chalcopyrite AgAlSe2, +1.6% uniaxial strain along [110]
functional: PBEsol
average volume per atom: 24 Å3/atom
measured: unstrained AgAlSe2 (I-42d): volume = 23.83 Å³/atom (diffraction)

francium zirconium hydride (Fr2ZrH6) (P-3m1)
functional: r2SCAN
B0: 13 GPa

Ba6Zn2CdIn3 intermetallic (Immm)
functional: HSE06
computed energy band gap: 0.0 eV

magnesium manganese nitride (Mg2MnN3) (P-1), -1% uniaxial strain along [001]
functional: r2SCAN
max. atomic spin moment ms: 1.396 μB

Ba3SrW2O6F8 (P1)
functional: PET-OMat-S (machine-learned potential)
remark: without LO-TO splitting
top zone-centre optical mode: 911 1/cm

Ta3GeN (Cmcm)
functional: PET-OMat-S (machine-learned potential)
lowest zone-center optical phonon frequency (negative if imaginary): 78.62 1/cm

MgMn2SSe2 (Imm2), on the lattice of MgZn2SSe2
functional: HSE06
computed energy band gap: 1.9 eV

MoIr3Al2 intermetallic (P4/mmm)
functional: SG4
E_f: -0.7 eV per atom